DFT results

crystal, symmetry, system, experiment, functional, remark, result
Sn3Pb2Si3, P3m1, -, -, DFT-HSE06, -, minimum optical phonon frequency ω_min at the Γ point (imaginary modes negative) 32.85 cm-1
Zr4Ta4AgAu3, I4mm, -, -, EAM (force field), doubtful: it relaxed to a cell whose proportions differ from the given one's by over 8%, minimum optical phonon frequency ω_min at the Γ point (imaginary modes negative) 44.68 cm-1
Rh6ZnAgGa4, I4/mmm, -, -, DFT-PBEsol, -, E_f -0.53 eV atom⁻¹
FrCsPtH2, Cmcm, -, -, DFT-r2SCAN, -, mean clamped-ion dielectric constant 4.608; directionally averaged long-wavelength refractive index 2.147
LiF, -, -1.6% (110) biaxial strain, "unstrained LiF (NaCl structure, Fm-3m): band gap 13.6 eV", DFT-PBEsol, -, theoretical direct band gap 9.223 eV
ZrCuPdAl, F-43m, on the lattice of ZrIrPdAl, -, DFT-PBEsol, -, density of states within about 0.2 eV of the Fermi energy 0.415 states/eV per atom; average Fermi velocity 4.398 10⁵ m/s; orientationally averaged unscreened plasma frequency 3.720 eV; orientation-averaged ρλ product 17.23 10⁻¹⁶ Ω m²
Ba2Rh2Zn, R-3m, -, -, DFT-PBEsol, doubtful: the cell's symmetry or starting geometry may have kept it from a lower structure, density of states within about 0.2 eV of the Fermi energy 0.825 states/eV per atom
CrB-type ScSi, Cmcm, uniaxial strain ε = -3% along [010], -, DFT-HSE06, without LO-TO splitting, highest optical phonon frequency at Γ 419 cm-1
BaPtCuZn, R3m, -, -, r²SCAN+SOC, -, theoretical E_gap 0.00 eV
Au2Al2SeS3, P1, -, -, DFT-r2SCAN, -, mean atomic volume 19.7 Å³ per atom
CaIrAl4Si2, P4/mmm, -, -, DFT (LDA), -, mean atomic volume 17.4 Å³ per atom
CuIn3P2Se2, P-4m2, -, -, DFT (LDA), -, mean atomic volume 24.0 Å³ per atom
rhombohedral LiNbO3, R3c, -, "smallest direct gap 4.0 eV (single crystal, 298 K, direct transition)", GLLB-SC, -, theoretical direct band gap 6.162 eV
Au3B2, R-3c, -, -, PET-OMAD-S (machine-learned potential), -, minimum optical phonon frequency ω_min at the Γ point (imaginary modes negative) 10.42 cm-1
Cd4SnSe5, I4/mmm, -1% uniaxial strain along [110], -, DFT-PBEsol, without LO-TO splitting, highest optical phonon frequency at Γ 162 cm-1
VRu2Zn, P4/mmm, uniaxial strain ε = -1% along [110], -, HSE03, -, theoretical E_gap 0.00 eV
NiSe2, P-3m1, -, -, optB88-vdW, -, theoretical E_gap 0.00 eV
LiMgH3, R3c, -, -, DFT-r2SCAN, -, minimum optical phonon frequency ω_min at the Γ point (imaginary modes negative) 202.9 cm-1; mean clamped-ion dielectric constant 3.605; directionally averaged long-wavelength refractive index 1.899; Δn (n_e − n_o) 0.011
LuTaO4, Cmc2_1, -, -, DFT-HSE06, -, theoretical direct band gap 5.481 eV; directional harmonic mean hole mass ⟨1/m_h*⟩⁻¹ 1.873 m_0; isotropic shear modulus μ (Hill approximation) 69.97 GPa; Young's modulus E in the Hill approximation 174.9 GPa; Poisson's ratio ν_H in the Hill approximation 0.250; longitudinal sound speed in the polycrystalline material 4.862 km/s
cubic diamond (C), -, "uniaxial [110] strain of -1.5%, laterally clamped", -, GFN1-xTB (tight binding), -, strain energy per atom 5.069 meV atom⁻¹; uniaxial stress (tension positive) -19.72 GPa
Hf2Nb2Cu, I4/mmm, -, -, DFT (LDA), -, density of states within about 0.2 eV of the Fermi energy 1.004 states/eV per atom
VWCo2Sb2, P-4m2, -, -, PBEsol+DMFT, -, theoretical E_gap 0.00 eV
CsNaZn2Sb2, P-3m1, -, -, SevenNet-l3i5 (machine-learned potential), -, E_f -0.39 eV atom⁻¹
Ta4ZrNbC2N4, Cm, -, -, HISS, -, mean atomic volume 11.8 Å³ per atom
Ta5Sn, Cmmm, -, -, DFT-PBEsol, -, density of states within about 0.2 eV of the Fermi energy 0.718 states/eV per atom; isotropic shear modulus μ (Hill approximation) 67.00 GPa; Young's modulus E in the Hill approximation 180.4 GPa; Poisson's ratio ν_H in the Hill approximation 0.346; longitudinal sound speed in the polycrystalline material 4.267 km/s; v_t (polycrystal) 2.068 km/s
Nb2MoAl, Ama2, on the lattice of W2MoAl, -, DFT-HSE06, -, theoretical E_gap 0.00 eV
In3GaAl2N6, P3m1, -1.2% biaxial strain in the (0001) plane, -, DFT-HSE06, -, out-of-plane strain normal to (0001) 0.700 %
WPtNi2, I-4m2, -, -, DFT-PBEsol, -, E_f -0.22 eV atom⁻¹
cubic perovskite BaNbO3, -, -, a = 4.039 Å (diffraction), DFT-r2SCAN, -, a-axis lattice constant 4.099 Å; mass density 6.708 g/cm³; ⟨d_NN⟩ 2.219 Å; average bond length from Nb to its 6 closest atoms 2.049 Å
Cu7Ge, Fm-3m, -, -, PET-OMAD-S (machine-learned potential), -, longitudinal sound speed in the polycrystalline material 4.652 km/s; v_t (polycrystal) 2.180 km/s; elastic Debye temperature θ_D 321.4 K
Zr2Te3SeCl4, Cm, shear strain of +3% between the [100] and [010] directions, -, DFT-HSE06, without LO-TO splitting, highest optical phonon frequency at Γ 288 cm-1
Al5As4Sb, I-4, uniaxial strain ε = +1.6% along [001], -, DFT-HSE06, -, theoretical direct band gap 2.317 eV